alpha-quartz germanium dioxide (space group P3$_{1}$21) by PET-OMAD-S (machine-learned potential) => V/N 13.6 Å3/atom; vs experimental value: volume 13.54 Å³/atom (298 K, diffraction)
zirconium diphosphide (space group P6/mmm) by LAK => DOS within ~0.2 eV of E$_{F}$ 0.513 states/eV per atom, avg. Fermi velocity v$_{F}$ 7.708 10⁵ m/s
LaY3Ni4Si4 (space group P4mm) by DFT (PBE) => net spin moment 0.01 μB per atom
Ba$_{2}$Fe$_{2}$OS$_{2}$F$_{2}$ (space group I4/mmm), uniaxial strain ε = -3.6% along [001] by DFT (PBE) => largest single-site spin moment (m$_{max}$) 3.493 μB
Cd$_{2}$BiAsTe$_{6}$ (space group P31m) by revPBE => calculated band-gap energy 0.00 eV
Hf$_{3}$NbO$_{8}$ (space group I$\bar{4}$2m) by DFT (PBE) => density ρ 9.369 g cm⁻³, avg. NN distance r$_{NN}$ 2.038 Å, a-axis lattice constant 5.075 Å, lattice constant c 10.41 Å, ⟨d⟩ from the Nb site to its 4 NNs 1.989 Å
Ni$_{3}$Sn$_{3}$Bi (space group Cm) by revPBE (remark: doubtful: it includes the strain energy of another functional's geometry) => E$_{f}$ -0.13 eV/atom
Rb$_{2}$Mg$_{2}$SbBi (space group P4mm), uniaxial strain ε = -1% along [001] by DFT (PBE) => V/N 35.7 Å3/atom
TiMo (space group R$\bar{3}$m) by DFT (PBEsol) (remark: doubtful: it includes the strain energy of another functional's geometry) => E$_{f}$ 0.19 eV/atom
HfV$_{3}$Si$_{8}$ (space group Amm2), uniaxial strain ε = +1.5% along [001] by DFT (PBEsol) => V/N 13.6 Å3/atom
Cs$_{2}$Pb$_{2}$Cl$_{3}$Br$_{3}$ (space group Pmmm) by DFT (PBEsol) => lowest optical phonon frequency at Γ (imaginary shown as negative) -30.33 1/cm
Cd$_{3}$Be$_{3}$S$_{5}$Se (space group P3m1), uniaxial strain ε = +2% along [0001] by r2SCAN meta-GGA => directionally averaged hole effective mass (harmonic mean) 0.614 m0, energy difference ΔE with respect to the unstrained lattice 3.108 meV per atom, σ (uniaxial, tension positive) 2.628 GPa
ordered In$_{0.5}$Al$_{0.5}$P (space group P$\bar{4}$m2) by DFT (PBE) => a-axis lattice constant 4.044 Å, lattice constant c 5.734 Å, density ρ 3.608 g cm⁻³, avg. NN distance r$_{NN}$ 2.443 Å
Ag$_{7}$In$_{5}$ (space group Imm2), uniaxial strain ε = +2.4% along [100] by revTPSS => DOS within ~0.4 eV of E$_{F}$ 0.260 states/eV per atom
HfNbP$_{2}$ (space group P$\bar{6}$m2), uniaxial strain ε = +0.75% along [1$\bar{1}$00] by DFT (PBEsol) => mean ε$_{trans}$ -0.226 %
sulfur (space group Pm$\bar{3}$m) by PBE+D4 => V/N 16.5 Å3/atom; vs experimental value: S (Fddd): volume 25.32 Å³/atom (diffraction)
B2 LiHg by DFT (PBEsol) => C$_{44}$ 33.14 GPa, ν$_{H}$ 0.276, longitudinal wave velocity of the polycrystalline aggregate 2.650 km/s, shear sound speed (polycrystalline) 1.474 km/s, Debye temperature Θ$_{D}$ from the average sound velocity 189.3 K
Ni$_{2}$Al (space group P$\bar{3}$m1), uniaxial strain ε = +4.5% along [11$\bar{2}$0] by r2SCAN meta-GGA => DOS within ~0.2 eV of E$_{F}$ 0.500 states/eV per atom, energy difference ΔE with respect to the unstrained lattice 5.220 meV per atom, σ (uniaxial, tension positive) 5.552 GPa
TiTaW$_{6}$ (space group Pmmm) by DFT (PBEsol) => calculated band-gap energy 0.00 eV
ScSr$_{2}$NbO$_{6}$ (space group P4/mmm) by DFT (PBEsol) => polycrystalline shear modulus in the Voigt-Reuss-Hill approximation 90.05 GPa, Young's modulus (Voigt–Reuss–Hill average) 227.8 GPa, C$_{11}$ 343.4 GPa, C$_{12}$ 80.77 GPa, C$_{13}$ 75.88 GPa
NaLiLa$_{2}$Hf$_{4}$O$_{12}$ (space group P1) by r2SCAN meta-GGA => V/N 13.0 Å3/atom
WMo$_{3}$Se$_{4}$Te$_{4}$ (space group Imm2) by rVV10 => a-axis lattice constant 3.474 Å, cell length b 27.67 Å, lattice constant c 6.000 Å, density ρ 7.473 g cm⁻³, avg. NN distance r$_{NN}$ 2.635 Å, shortest bond length from W to its first coordination sphere 2.586 Å
WS3 (space group P6/mmm) by PBE+D3(BJ) => DOS within ~0.4 eV of E$_{F}$ 0.533 states/eV per atom, energy relative to the P4/ncc phase 301.7 meV per atom
MoCoAl$_{10}$ (space group R$\bar{3}$), (0001) in-plane biaxial strain of +0.8% by DFT (PBEsol) => V/N 15.0 Å3/atom
PdRuSi (space group P$\bar{6}$2m), (0001) in-plane biaxial strain of +2% by DFT (PBEsol) => a-axis lattice constant 6.358 Å, lattice constant c 3.559 Å, density ρ 9.418 g cm⁻³, avg. NN distance r$_{NN}$ 2.437 Å, shortest bond length from Ru to its first coordination sphere 2.387 Å, d$_{max}$ from Ru to its first coordination shell 2.428 Å
HgMnSSe (space group Cm), +3% biaxial strain in the (001) plane by PET-OMat-S (machine-learned potential) (remark: doubtful) => V/N 27.2 Å3/atom
zinc-blende vanadium nitride by DFT-LDA => DOS within ~0.2 eV of E$_{F}$ 0.929 states/eV per atom, avg. Fermi velocity v$_{F}$ 2.523 10⁵ m/s, largest single-site spin moment (m$_{max}$) 0.000 μB
Zn$_{3}$CdS$_{2}$SeTe (space group Cm), (001) in-plane biaxial strain of +0.5% by DFT (PBEsol) => energy difference ΔE with respect to the unstrained lattice 0.305 meV per atom, mean in-plane normal stress in the tension-positive convention 0.514 GPa
Cu$_{2}$InGaO$_{4}$ (space group P$\bar{3}$m1), (0001) in-plane biaxial strain of -1.2% by MACE-MPA-0 (machine-learned potential) => energy difference ΔE with respect to the unstrained lattice 2.512 meV per atom, mean in-plane normal stress in the tension-positive convention -2.603 GPa
GaScAl$_{2}$N$_{4}$ (space group R$\bar{3}$m) by PET-OMat-S (machine-learned potential) => V/N 9.5 Å3/atom
Nb$_{2}$Ni$_{3}$Ag (space group R$\bar{3}$m) by DFT (PBE) => density ρ 9.109 g cm⁻³, avg. NN distance r$_{NN}$ 2.595 Å, a-axis lattice constant 4.909 Å, lattice constant c 12.31 Å, ⟨d⟩ from the Ni site to its 12 NNs 2.686 Å
Hf$_{2}$TaSe$_{6}$ (space group P$\bar{3}$m1) by vdW-DF => DOS within ~0.2 eV of E$_{F}$ 0.323 states/eV per atom